{"compound": "CuPt-ordered InGaSb2", "space_group": "R3m, No. 160", "system": "neutral Sb_In defect, simulation box of 28 atoms", "method": "PBE", "average nearest-neighbor outward relaxation at the defect site [Å]": 0.093, "largest atomic shift in the host crystal [Å]": 0.139}
{"compound": "Cu3Au-type La3In(111) slab", "system": "slab thickness = 5.9 Å", "method": "r2SCAN", "E_vac − EF [eV]": 3.11}
{"compound": "HfGeTe4", "space_group": "Cmc21, No. 36", "lab value": "band gap 0.6 eV (UV-vis-NIR absorption)", "method": "PBE", "theoretical Eg [eV]": 0.22}
{"compound": "Zn3SiGe2N6", "space_group": "C2/m, No. 12", "method": "PBEsol", "remark": "doubtful", "hole conductivity effective mass (directional harmonic mean) [m₀]": 0.647}